HSE gives trigonal C2SiTi (P3m1, #156) (ε = +1% along [0001], all other strain components zero) a calculated electronic band gap of 1.68 eV.
GGA-PBEsol predicts that Pb2TiHfO6 (I4mm) has a calculated electronic band gap of 2.21 eV.
optB88-vdW gives monoclinic Si6TiWZr (P2, #3) a calculated electronic band gap of 0.00 eV.
HSE06@PBE predicts that trigonal ordered Ge0.5Si0.5C (P3m1, #156) (P3m1 chemical order, 38% hetero-pairs) has a calculated electronic band gap of 3.00 eV.
GGA-PBE predicts that tetragonal Ba2NbO6V (P4/mmm, #123) has a calculated electronic band gap of 0.00 eV.
LDA predicts that monoclinic ordered Sn0.75Ge0.25O2 (P2, #3) (-1% axial strain in the [010] direction) has a calculated electronic band gap of 1.23 eV.
Experimentally, unstrained HfO2 (amorphous) has a band gap of 5.7 eV (electron energy loss spectroscopy). GGA-PBEsol predicts that tetragonal HfO2 (P4_2/nmc, #137) ((001)-plane biaxial strain: -1.2%) has a calculated electronic band gap of 4.40 eV.
GGA-PBE predicts that monoclinic ordered Mo0.75W0.25O2 (P2/m, #10) has a calculated electronic band gap of 0.00 eV.
HSE06+D3(BJ) predicts that tetragonal Al2As5Ga2In (I-4m2, #119) ((001)-plane biaxial strain: +3%) has a calculated electronic band gap of 1.12 eV.
SCAN gives hexagonal Ag3In3Mg2 (P-6m2, #187) a calculated electronic band gap of 0.00 eV.
GGA-PBEsol gives orthorhombic B4Cr (Immm, #71) ((010)-plane biaxial strain: +3%) a calculated electronic band gap of 0.00 eV.
GGA-PBEsol predicts that monoclinic Ge4SSe2Te (Pm, #6) ((001)-plane biaxial strain: +2%) has a calculated electronic band gap of 0.75 eV.
r2SCAN+rVV10 predicts that monoclinic AlGa2N4Sc (Pm, #6) has a calculated electronic band gap of 2.99 eV.
When AlGaO3 (alloy, R-3c) is measured, the band gap is 6.45 eV (film, XPS energy-loss onset). GW (G₀W₀@PBE) gives AlGaO3 (R-3) (+3% biaxial strain in the (0001) plane) a calculated electronic band gap of 5.49 eV.
GGA-PBEsol predicts that orthorhombic ordered Hf0.25Ti0.75O2 (Cmmm, #65) (+0.75% axial strain in the [010] direction) has a calculated electronic band gap of 1.96 eV.
r2SCAN+D3(BJ) gives trigonal ordered HgS0.5Te0.5 (P3m1, #156) (+1% axial strain in the [0001] direction) a calculated electronic band gap of 0.00 eV.
PBE0 gives Na6SbBi (P-6m2) a calculated electronic band gap of 1.21 eV.
vdW-DF gives monoclinic MoSe4Sn (P2/m, #10) (cell parameters taken from SnMoS4) a calculated electronic band gap of 0.00 eV.
PBE+SOC gives orthorhombic Co4HfNbSi4 (Cmmm, #65) a calculated electronic band gap of 0.00 eV.
In the lab, GaP0.5As0.5 (alloy, F-43m) shows a band gap of 2.05 eV. GGA-PBEsol predicts that Ga2PAs (P3m1) has a calculated electronic band gap of 0.82 eV.
PBE+D3(BJ) gives tetragonal Bi2O2Se (I4/mmm, #139) (-1.6% axial strain in the [001] direction) a calculated electronic band gap of 0.44 eV.
GGA-PBEsol predicts that monoclinic Nb3Ti5 (Pm, #6) has a calculated electronic band gap of 0.00 eV.
GGA-PBE gives hexagonal Ag3Co (P-6m2, #187) ((0001)-plane biaxial strain: +1%) a calculated electronic band gap of 0.00 eV.
rSCAN predicts that Ni6BSi2 (P-62m) has a calculated electronic band gap of 0.00 eV.